tetragonal RuCoAl2 (P4/mmm) was studied in DFT (PBE), where its volume per atom equals 13 Å^3/atom.

rhombohedral Ag3CuMg2 (R-3m) was studied in WC, where its volume per atom equals 18 Å^3/atom.

Within DFT (PBEsol), orthorhombic ordered Ta0.5Nb0.5WO4 (Cmm2) is found to have a volume per atom of 11 Å^3/atom.

Within GFN1-xTB (tight binding), GeSi4 (Cm) is found to have a volume per atom of 22 Å^3/atom.

tetragonal gallium antimonide (I-4m2) was studied in DFT (PBE), where its volume per atom equals 24 Å^3/atom.

Within MACE-MPA-0 (machine-learned potential), orthorhombic Li2SbNbO6 (Amm2) is found to have a volume per atom of 15 Å^3/atom.

tetragonal Ru3FeCr4N2 (I4/mmm) was studied in MACE-MPA-0 (machine-learned potential), where its volume per atom equals 11 Å^3/atom.

Within PBEsol+D3(BJ), tetragonal BeLiAs (P4/nmm) is found to have a volume per atom of 13 Å^3/atom. In the lab, it shows a volume of 14.57 Å³/atom (diffraction).

zinc-blende GaBi (F-43m) was studied in PET-OMat-S (machine-learned potential), where its volume per atom equals 34 Å^3/atom.

rhombohedral ordered Bi2Te1.5Se1.5 (R-3m) was studied in PET-MAD-S 1.6+D3(BJ) (machine-learned potential), where its volume per atom equals 32 Å^3/atom.

Within SevenNet-0 (machine-learned potential), rhombohedral ordered In0.8Al0.2P0.6Sb0.4 (R3m) is found to have a volume per atom of 29 Å^3/atom.

tetragonal Co2MoVSi2 (P-4m2) was studied in PET-OMat-S (machine-learned potential), where its volume per atom equals 14 Å^3/atom.